DFT results

ordered HgSe0.5Te0.5 in #160 by GGA-PBE => volume 34 Å³/atom
PdPtGeSi in #6, -4.5% biaxial strain in the (100) plane by GGA-PBE => volume 15 Å³/atom
PtNiCo2 in C2/m by PET-OMat-S (machine-learned potential) => lowest optical phonon at the zone centre (negative if imaginary) 115.1 cm⁻¹
boron monoarsenide in #186, on the lattice of BP by GFN1-xTB (tight binding) => shear modulus (Hill average) 149.9 GPa, Young's modulus (Hill average) 372.2 GPa, elastic constant C11 460.8 GPa, elastic constant C12 145.4 GPa, elastic constant C13 100.2 GPa [observed: unstrained BAs (cubic, F-43m): Young's modulus = 388 GPa (single crystal); unstrained BAs (zinc blende, F-43m): shear modulus = 128 GPa (single crystal, from measured elastic constants)]
CuZnAlP2 in #47 by GGA-PBE => volume 18 Å³/atom
Ge2Si in #139 by rVV10 (remark: doubtful: it includes the strain energy of another functional's geometry) => energy relative to the Cmcm structure 438.2 meV/atom
InCu7O4 in #12, +1.5% biaxial strain in the (001) plane by GGA-PBE => calculated smallest direct gap 0.595 eV
orthorhombic perovskite barium metatitanate, +3% biaxial strain in the (001) plane by DFT-LDA => energy relative to the unstrained cell 23.88 meV/atom, mean in-plane stress, positive in tension 9.992 GPa
Ag5In3Sb4 in #25 by r²SCAN (remark: doubtful: it includes the strain energy of another functional's geometry) => formation energy 0.1 eV/atom
Mo3ReS8 in #25, -3% biaxial strain in the (010) plane, other dimensions held by optB88-vdW => calculated band gap 0.0 eV
Hf2MoN3 in #164 by GGA-PBE => volume 11 Å³/atom
SbGaP2 in #156 by r2SCAN+rVV10 => volume 26 Å³/atom
potassium lutetium sulfide in #166, at 2 GPa by MACE-MPA-0 (machine-learned potential) => lowest optical phonon at the zone centre (negative if imaginary) 101.3 cm⁻¹
Al4As3Sb in R3m by GGA-PBEsol => volume 24 Å³/atom
ZrMn4Al8 in #139, at 8 GPa by vdW-DF-cx => volume 13 Å³/atom
GaAlBN3 in #156, at 12 GPa by PW91 => calculated band gap 2.9 eV
ordered AlP0.6As0.4 in #160, +1.5% biaxial strain in the (0001) plane by PBE+D3(BJ) => hole mass (harmonic mean over directions) 0.301 m_e
Fe2Ni3 in R-3m by GGA-PBE => magnetic moment 1.4 μB/atom [observed: Fe0.4Ni0.6 (alloy, Fm-3m): saturation moment per atom = 1.5 μB (magnetisation)]
NiMnSSe in R3m by PET-OMat-S (machine-learned potential) => elastic constant C44 39.38 GPa, highest zone-centre vibration of the computed cell 260.9 cm⁻¹, Poisson's ratio (Hill average) 0.293, longitudinal speed of sound in a polycrystal 4.678 km/s, transverse speed of sound in a polycrystal 2.532 km/s, elastic Debye temperature 336.6 K
chromium(III) nitride in #139, -2.4% uniaxial strain along [110] by GGA-PBEsol => density of states within about 0.4 eV of the Fermi level 0.645 states/eV per atom
tetragonal silicon(IV) sulfide in #122 by DFT-LDA => volume 21 Å³/atom [observed: volume = 21.34 Å³/atom (diffraction)]
ordered Hf0.5Zr0.5Se2 in #164 by revPBE => calculated smallest direct gap 0.977 eV
CdSrCrBiSe6 in F-43m by SevenNet-l3i5 (machine-learned potential) => volume 28 Å³/atom
MoSn2S6 in #12, +2% uniaxial strain along [100] by r2SCAN+rVV10 => magnetic moment 0.2 μB/atom